With MVS, we obtain for Zn₂Hg₂MgS₅ (Imm2, No. 44) a computed lowest direct bandgap of 1.841 eV.
With HISS, we obtain for ZnMoO4 (P21/c) a computed lowest direct bandgap of 6.508 eV. As measured, ZnMoO4 (P2/c) has a band gap of 3.17 eV (powder, diffuse reflectance).
With r2SCAN, we obtain for ZrKCsF₆ (P312, No. 149) (-1.5% equibiaxial strain in (101̄0)) a computed lowest direct bandgap of 7.671 eV.
Calculations on B5P2AsBi2 (C2) (at 20 GPa) with GW (G₀W₀@r2SCAN) yield a computed lowest direct bandgap of 2.144 eV.